Task: estimate the r2SCAN meta-GGA result for AgGaSe2 (space group P-4m2, no. 115) (+0.8% uniaxial strain along [110]).
Answer: volume 24.8 Å³/atom
Experiment gives unstrained AgGaSe2 (I-42d) a volume of 24.26 Å³/atom (diffraction).

Q: What does r2SCAN+D3(BJ)-ATM give for LiCd2AlO4 (space group I-42m) (remark: doubtful)?
A: The hole mass (harmonic mean over directions) is 2.994 m_e.

Q: What does SevenNet-l3i5 (machine-learned potential) give for CdPbTeO6 (space group P312)?
A: The energy of formation is -0.97 eV/atom.

Q: What does PET-OMAD-S (machine-learned potential) give for Sn3N4 (space group R-3m, no. 166)?
A: The energy of formation is 0.34 eV/atom.

Q: What does r2SCAN+rVV10 give for Sr2SnO3Se (space group Ama2, no. 40)?
A: The energy of formation is -2.27 eV/atom.

Task: estimate the DFT (PBEsol) result for TaNbAu (space group P4/nmm, no. 129).
Answer: calculated band gap 0.00 eV

Task: estimate the r2SCAN meta-GGA result for Zn2HfSnO6 (space group R3, no. 146).
Answer: mean electron mass 0.32 m_e

Task: estimate the rSCAN result for Ga3Al3Sb5As (space group P3m1, no. 156) (remark: doubtful: it includes the strain energy of another functional's geometry).
Answer: energy of formation -0.27 eV/atom

Q: What does SevenNet-l3i5 (machine-learned potential) give for NaO2Cl (space group Cmcm, no. 63) (remark: doubtful: it relaxed to a cell whose proportions differ from the given one's by over 8%; without LO-TO splitting)?
A: The top optical phonon is 779 cm-1.

Task: estimate the AM05 result for cubic antiperovskite Ca3NBi (at 1 GPa).
Answer: volume 22.5 Å³/atom
In experiments on Ca3NBi (Pm-3m) at ambient pressure, the volume is 23.36 Å³/atom (diffraction).

Q: What does PET-OMat-S (machine-learned potential) give for MgZrRhCu (space group F-43m, no. 216)?
A: The volume is 16.5 Å³/atom.

Q: What does HSE06 hybrid DFT give for Mo3W (space group Pm-3n, no. 223)?
A: The density of states within about 0.4 eV of the Fermi level is 0.475 states/eV per atom and the highest zone-centre vibration of the computed cell is 266.4 cm⁻¹.